DFT results

PBEsol predicts that FOPSb2 (space group P4/nmm, tetragonal) has a D_calc of 6.064 g/cm³, an average nearest-neighbor distance of 2.432 Å, a lattice parameter a of 3.841 Å, a c of 11.49 Å and an avg. NN distance at the F site (9 neighbors) of 2.766 Å.

PBE gives AlIn3P4 (space group P-43m, cubic) a D_calc of 4.135 g/cm³, an average nearest-neighbor distance of 2.469 Å, a lattice parameter a of 5.837 Å and an avg. NN distance at the P site (4 neighbors) of 2.530 Å.

r²SCAN predicts that BrCs2F6S (space group Fm-3m, cubic) has a D_calc of 3.804 g/cm³, an average nearest-neighbor distance of 2.219 Å, a lattice parameter a of 9.505 Å and an avg. NN distance at the S site (6 neighbors) of 1.768 Å.

PBEsol predicts that AgCd4GaO6 (space group P2/m, monoclinic) has a D_calc of 8.033 g/cm³, an average nearest-neighbor distance of 2.198 Å, a lattice parameter a of 5.854 Å, a unit-cell edge length b of 3.246 Å, a c of 7.871 Å and a conventional unit cell angle β of 91.52 degrees.

PBEsol predicts that sulvanite-type Cu3TaS4 (space group P-43m) has a D_calc of 5.165 g/cm³, an average nearest-neighbor distance of 2.318 Å, a lattice parameter a of 5.437 Å and an avg. NN distance at the S site (4 neighbors) of 2.330 Å. When it is measured, a = 5.504 Å (powder).

PBE predicts that Co2HfSc (space group Pm-3m, cubic) has a D_calc of 9.066 g/cm³, an average nearest-neighbor distance of 2.701 Å and a lattice parameter a of 6.300 Å.

PBEsol predicts that Mg4Pb4S7Se (space group Cm, monoclinic) has a D_calc of 4.749 g/cm³, an average nearest-neighbor distance of 2.566 Å, a lattice parameter a of 16.55 Å, a unit-cell edge length b of 8.641 Å, a c of 6.011 Å and a conventional unit cell angle β of 90.20 degrees.

PBE gives CdO4Zn3 (space group Cm, monoclinic) a D_calc of 5.734 g/cm³, an average nearest-neighbor distance of 2.026 Å, a lattice parameter a of 12.38 Å, a unit-cell edge length b of 3.363 Å, a c of 5.860 Å and a conventional unit cell angle β of 117.8 degrees.

PBE predicts that BiCs2F6Rb (space group Fm-3m, cubic) has a D_calc of 4.512 g/cm³, an average nearest-neighbor distance of 2.574 Å, a lattice parameter a of 9.975 Å and an avg. NN distance at the Bi site (6 neighbors) of 2.281 Å. Measurements on it find a = 9.72 Å (diffraction).

PBEsol gives LiCu2 (space group P6/mmm) a D_calc of 6.068 g/cm³, an average nearest-neighbor distance of 2.417 Å, a lattice parameter a of 4.179 Å, a c of 2.426 Å and an avg. NN distance at the Cu site (11 neighbors) of 2.572 Å.

PBEsol gives OPdPtTe (space group Pmm2, orthorhombic) a D_calc of 9.970 g/cm³, an average nearest-neighbor distance of 2.246 Å, a lattice parameter a of 3.457 Å, a unit-cell edge length b of 3.519 Å, a c of 6.094 Å and an avg. NN distance at the O site (4 neighbors) of 2.172 Å.

PBE gives CaGeSr (space group Pnma, orthorhombic) a D_calc of 3.576 g/cm³, an average nearest-neighbor distance of 3.138 Å, a lattice parameter a of 8.151 Å, a unit-cell edge length b of 4.972 Å, a c of 9.182 Å and an avg. NN distance at the Ge site (9 neighbors) of 3.315 Å. As measured, CaGeSr (Pnma) has a = 8.124, b = 4.949, c = 9.184 Å (single crystal, single-crystal X-ray diffraction, on the paper's own axes).

r²SCAN gives R8 germanium a D_calc of 5.781 g/cm³, an average nearest-neighbor distance of 2.467 Å, a lattice parameter a of 9.889 Å, a c of 5.913 Å and an avg. NN distance at the Ge site (4 neighbors) of 2.492 Å. In experiments on Ge (fcc, Fd-3m), the density is 5.32 g/cm³ (293 K).

PBEsol predicts that Mg3Zr2O7 (space group Cmc21) has a D_calc of 4.495 g/cm³, an average nearest-neighbor distance of 2.018 Å, a lattice parameter a of 18.62 Å, a unit-cell edge length b of 5.359 Å, a c of 5.439 Å and an avg. NN distance at the Zr site (6 neighbors) of 2.099 Å.

rev-vdW-DF2 gives GaGe2ScTe5 (space group P3m1, trigonal) a D_calc of 5.948 g/cm³, an average nearest-neighbor distance of 2.849 Å, a lattice parameter a of 4.120 Å and an avg. NN distance at the Sc site (6 neighbors) of 2.924 Å.

PBEsol gives Ag5AuSn2 (space group Amm2) a D_calc of 11.10 g/cm³, an average nearest-neighbor distance of 2.903 Å, a lattice parameter a of 4.737 Å, a unit-cell edge length b of 5.936 Å, a c of 10.36 Å and an avg. NN distance at the Ag site (12 neighbors) of 2.950 Å.

PBEsol predicts that Hg2MgZn3Se6 (space group Cm) has a D_calc of 6.060 g/cm³, an average nearest-neighbor distance of 2.492 Å, a lattice parameter a of 13.72 Å, a unit-cell edge length b of 12.38 Å, a c of 7.177 Å and a conventional unit cell angle β of 99.83 degrees.

PBEsol predicts that AgRu (space group P4/mmm, tetragonal) has a D_calc of 11.61 g/cm³, an average nearest-neighbor distance of 2.615 Å, a lattice parameter a of 2.615 Å, a c of 4.368 Å and an avg. NN distance at the Ag site (12 neighbors) of 2.780 Å.

r2SCAN+rVV10 gives alpha-stannous selenide a D_calc of 6.015 g/cm³, an average nearest-neighbor distance of 2.752 Å, a lattice parameter a of 11.59 Å, a unit-cell edge length b of 4.127 Å, a c of 4.566 Å and a shortest interatomic distance involving Sn of 2.752 Å. When it is measured, the density is 6.18 g/cm³ (orthorhombic) and a = 11.497, b = 4.151, c = 4.452 Å (powder XRD, on the paper's own axes).

PBEsol predicts that In2NAs (space group P-4m2) has a D_calc of 6.254 g/cm³, an average nearest-neighbor distance of 2.324 Å, a lattice parameter a of 3.900 Å, a c of 5.561 Å and an avg. NN distance at the As site (4 neighbors) of 2.570 Å.

r²SCAN predicts that Y3AlN4 (space group R-3m) has a D_calc of 5.562 g/cm³, an average nearest-neighbor distance of 2.334 Å, a lattice parameter a of 3.343 Å, a c of 32.36 Å and an avg. NN distance at the Y site (6 neighbors) of 2.401 Å.

PBE+D3(BJ) gives SSeTe2Zr2 (space group P3m1, trigonal) a D_calc of 5.873 g/cm³, an average nearest-neighbor distance of 2.708 Å, a lattice parameter a of 3.776 Å, a c of 12.57 Å and an avg. NN distance at the Zr site (6 neighbors) of 2.757 Å.

LDA gives PbSeSnTe (space group P3m1, trigonal) a D_calc of 5.965 g/cm³, an average nearest-neighbor distance of 2.843 Å, a c of 10.39 Å and an avg. NN distance at the Sn site (4 neighbors) of 2.976 Å.

LDA gives BaCaO6Ru2 (space group Imm2, orthorhombic) a D_calc of 6.812 g/cm³, an average nearest-neighbor distance of 2.049 Å, a lattice parameter a of 5.506 Å, a unit-cell edge length b of 7.655 Å, a c of 5.500 Å and an avg. NN distance at the Ca site (12 neighbors) of 2.742 Å.